| Crystal | Space group | System | Theory | Remark | Result | lab value |
|---|---|---|---|---|---|---|
| LaZr2Zn | P4/mmm | - | MS-PBEl | - | ΔH_f -0.05 eV/atom | - |
| WRh intermetallic | P4/mmm | - | PBEsol | without LO-TO splitting | highest phonon wavenumber at q = 0 (without LO–TO splitting) 187 cm^-1 | - |
| MgZn5Se4Te2 | P31m | - | AM05 | - | orientationally averaged effective hole mass (harmonic average) 0.299 mₑ | - |
| ZrNbV4 intermetallic | F-43m | lattice parameters set to TaNbV4 values | WC | - | calculated band-gap energy 0.00 eV | - |
| Cs2H4AsP | Imm2 | - | LDA | doubtful: it includes the strain energy of another functional's geometry | ΔH_f -0.34 eV/atom | - |
| barium copper germanide BaCuGe3 | Fmm2 | - | r2SCAN | - | near-Fermi-level density of states (DOS, window half-width ≈ 0.4 eV) 0.230 states/eV per atom | - |
| VRh2Ni | P4/mmm | - | r2SCAN+rVV10 | - | calculated band-gap energy 0.00 eV | - |
| scandium aluminum gallium silicide Sc6AlGaSi4 | C2/m | under biaxial strain of -1.6% in the (001) plane | r2SCAN | - | calculated band-gap energy 0.00 eV | - |
| Mg2Rh intermetallic | C2/c | - | PBEsol | without LO-TO splitting | highest phonon wavenumber at q = 0 (without LO–TO splitting) 379 cm^-1 | - |
| CsAcSeTe | R3m | uniaxial strain ε = -2.4% along [0001] | TASK | - | calculated band-gap energy 3.50 eV | - |
| Ca2OS | R-3m | - | LDA | doubtful: it includes the strain energy of another functional's geometry | ΔH_f -2.68 eV/atom | - |
| anti-NiAs-type niobium nitride | - | - | PBEsol | - | near-Fermi-level density of states (DOS, window half-width ≈ 0.2 eV) 0.206 states/eV per atom; mean magnitude of the group velocity on the Fermi surface 4.713 10⁵ m/s; Hill shear modulus 209.9 GPa; Hill-averaged Young's modulus 523.1 GPa; elastic stiffness coefficient c11 617.4 GPa; elastic stiffness coefficient c12 230.6 GPa | NbN (hexagonal epsilon-NbN, P63/mmc): shear modulus 200.5 GPa (ceramic, 300 K, ultrasonic interferometry); NbN (hexagonal): Young's modulus 480 GPa |
| CsHS (cesium hydrosulfide) | R3m | - | SevenNet-0 (machine-learned potential) | doubtful: it relaxed to a cell whose proportions differ from the given one's by over 8% | volume 31.0 A^3/atom | - |
| Y6In3PN2 | C2/m | - | PBEsol | - | ΔH_f -1.09 eV/atom | - |
| Sn2GeSiAs4 | I-42m | - | r2SCAN | - | D_calc 5.173 g/cm3; mean NN distance 2.510 Å; a-axis length 6.598 Å; length of lattice vector c 9.405 Å; average nearest-neighbor distance at the 4-coordinate Sn site 2.711 Å | - |
| Ti2AuNiAl2 intermetallic | P-6m2 | - | PET-OMat-S (machine-learned potential) | - | ΔH_f -0.50 eV/atom | - |